Formula & Symmetry & Functional & Average volume per atom [Å³ per atom] & experiment \\
\hline
monoclinic sodium hexafluorovanadate(III) & No. 12 & r²SCAN+U & 12.7 & Na3VF6 (P21/c): volume 12.56 Å³/atom (diffraction) \\
tetragonal Hf2NiRh5 & No. 123 & DFT (r2SCAN) & 14.6 & - \\
hexagonal LiNbN2 & No. 194 & DFT (r2SCAN) & 10.6 & - \\
trigonal germanium dioxide & No. 162 & hybrid DFT (HSE06) & 9.1 & GeO2 (P42/mnm): volume 9.26 Å³/atom (diffraction) \\
BaMgSb2 & I4/mmm & r²SCAN+rVV10 & 32.0 & - \\
cubic NaPaXe2Br6 & No. 225 & r²SCAN+rVV10 & 37.1 & - \\
PbI2 & P42/nmc & rev-vdW-DF2 & 41.5 & PbI2 (R-3m): volume 41.84 Å³/atom (diffraction) \\
monoclinic Ca(N3)Cl & No. 11 & DFT (r2SCAN) & 15.2 & - \\
tetragonal RaBaSb & No. 139 & r²SCAN+rVV10 & 44.7 & - \\
LiAu3S2 & Cccm & r²SCAN+rVV10 & 21.7 & - \\
BeGeN2 & I-42d & DFT (r2SCAN) & 9.2 & - \\
tetragonal K4Au2O & No. 139 & r²SCAN+rVV10 & 30.8 & - \\
TlI-type tin monosulfide & - & optB86b-vdW & 23.9 & SnS (Pnma): volume 24.31 Å³/atom (diffraction) \\
rhombohedral gallium(II) sulfide & No. 166 & vdW-DF-cx & 21.6 & GaS (P63/mmc): volume 21.57 Å³/atom (diffraction) \\
orthorhombic magnesium tin nitride & No. 26 & r²SCAN+rVV10 & 13.8 & - \\
PtCuBe2 & Fm-3m & DFT (PBE) & 10.8 & - \\
triclinic Cs2Au2Cl5 & No. 2 & rev-vdW-DF2 & 32.4 & - \\
trigonal Mg3SnI6Cl2 & No. 164 & r²SCAN+rVV10 & 33.5 & - \\
Sb4O5 & I-4m2 & DFT (r2SCAN) & 21.2 & - \\
Cu2GeS3 & C2221 & hybrid DFT (HSE06) & 18.6 & - \\
tetragonal TlNi2Se2 & No. 139 & DFT (r2SCAN) & 20.2 & volume 20.04 Å³/atom (diffraction) \\
B2 strontium oxide & - & hybrid DFT (HSE06) & 14.9 & SrO (Fm-3m): volume 17.01 Å³/atom (diffraction) \\
Pb4Te3Se & Pm-3m & r²SCAN+rVV10 & 33.0 & - \\
orthorhombic InAlS3 & No. 36 & r²SCAN+rVV10 & 22.3 & - \\
orthorhombic Ca4Ga3Te & No. 63 & DFT (PBE) & 28.3 & - \\
LaRhH3 & P21/m & DFT (r2SCAN) & 11.8 & - \\
BaCd2Pb2 & I4/mmm & DFT (r2SCAN) & 31.5 & - \\
monoclinic LiSc(CN2)2 & No. 10 & r²SCAN+D4 & 11.2 & - \\
orthorhombic LiBa2Au & No. 38 & DFT (r2SCAN) & 37.1 & - \\
tetragonal BaIr2Si2 & No. 139 & DFT (r2SCAN) & 20.5 & - \\
trigonal Li5NiCuSi2 & No. 156 & DFT (r2SCAN) & 12.3 & - \\
half-Heusler YAuSn & - & DFT (r2SCAN) & 25.0 & YAuSn (P63mc): volume 22.87 Å³/atom (diffraction) \\